Q: What does r²SCANh give for TiW2O8 [C2/c]?
A: The static permittivity is 18.5.

Task: estimate the HSEsol result for Lu<sub>2</sub>MgAu<sub>2</sub>Se<sub>5</sub> [P3m1, No. 156].
Answer: static permittivity 9.1

Task: estimate the PBEsol+U result for CrTiNbO6 [P3].
Answer: static permittivity 99.5

Task: estimate the r²SCAN+U, with HSE06's ε∞ result for GdTiMoO<sub>6</sub> [P2<sub>1</sub>2<sub>1</sub>2<sub>1</sub>, No. 19].
Answer: static permittivity 44.0

Task: estimate the HSEsol result for MgCd<sub>3</sub>Te<sub>4</sub> [Amm2, No. 38].
Answer: static permittivity 9.2

Q: What does r²SCAN give for AlN (aluminum nitride) [F-43m, No. 216]?
A: The static permittivity is 8.0.
In experiments on AlN (F-43m), the static permittivity is 8.07 (film, from the ellipsometric dielectric function).

Task: estimate the HSE06+D3 result for PtS<sub>2</sub> (platinum(IV) sulfide) [R-3m, No. 166].
Answer: static permittivity 11.7

Q: What does r²SCANh give for ilmenite cadmium titanium oxide [R-3, No. 148]?
A: The static permittivity is 19.9.
In the lab, CdTiO3 (R-3) shows a static permittivity of 20 (powder, along c, infrared reflectance).

Task: estimate the r²SCANh result for Lu<sub>2</sub>W<sub>2</sub>O<sub>9</sub> [Cmce, No. 64].
Answer: static permittivity 8.1

Task: estimate the r²SCAN+U result for Na<sub>5</sub>Cu<sub>3</sub>Ti<sub>4</sub>O<sub>12</sub> [C2/m, No. 12].
Answer: static permittivity 17.8

Task: estimate the HSE06+D3 result for MoTe<sub>2</sub> (molybdenum ditelluride) [R3m, No. 160].
Answer: static permittivity 17.9
When MoTe2 (2H, P63/mmc) is measured, the static permittivity is 22.3 (in the basal plane, infrared reflectivity).

Task: estimate the r²SCAN+U, with HSE06's ε∞ result for Mn<sub>2</sub>TiO<sub>6</sub> [P4<sub>2</sub>/mnm, No. 136].
Answer: static permittivity 29.9

Q: What does r²SCAN give for MnSi<sub>4</sub>P<sub>5</sub> [P1, No. 1]?
A: The static permittivity is 23.7.

Task: estimate the r²SCAN result for Y<sub>2</sub>Zr<sub>2</sub>O<sub>7</sub> (yttrium zirconate) [Ama2, No. 40].
Answer: static permittivity 25.6

Q: What does r²SCAN give for Ta<sub>2</sub>Mo<sub>2</sub>O<sub>11</sub> [C2/m, No. 12]?
A: The static permittivity is 20.8.

Task: estimate the r²SCAN result for Zn8Zr7TiN16 [Pm].
Answer: static permittivity 14.1

Task: estimate the r²SCAN+U result for VO<sub>2</sub>F (vanadium dioxyfluoride) [Cmm2, No. 35].
Answer: static permittivity 64.2

Q: What does r²SCAN+U, with HSE06's ε∞ give for LuVO3 [Pnma]?
A: The static permittivity is 17.3.

Task: estimate the r²SCAN result for Sr<sub>8</sub>Be<sub>2</sub>GeSi<sub>5</sub>O<sub>16</sub>(BO<sub>3</sub>)<sub>4</sub> [P2, No. 3].
Answer: static permittivity 8.3

Task: estimate the r²SCANh result for scheelite-type BaWO4 [I41/a].
Answer: static permittivity 8.5
In the lab, BaWO4 (I41/a) shows a static permittivity of 8.2 (ceramic, microwave frequency, sintered).

Q: What does B3LYP give for CaGe<sub>3</sub>Se<sub>4</sub> [R3, No. 146]?
A: The static permittivity is 16.6.

Task: estimate the r²SCAN+U result for W<sub>3</sub>TeO<sub>12</sub> [P1, No. 1].
Answer: static permittivity 148.6

Task: estimate the r²SCAN result for LiMgAlP<sub>2</sub> [I-4, No. 82].
Answer: static permittivity 10.5

Task: estimate the r²SCAN result for HfSnC<sub>6</sub> [P6<sub>3</sub>mc, No. 186].
Answer: static permittivity 10.8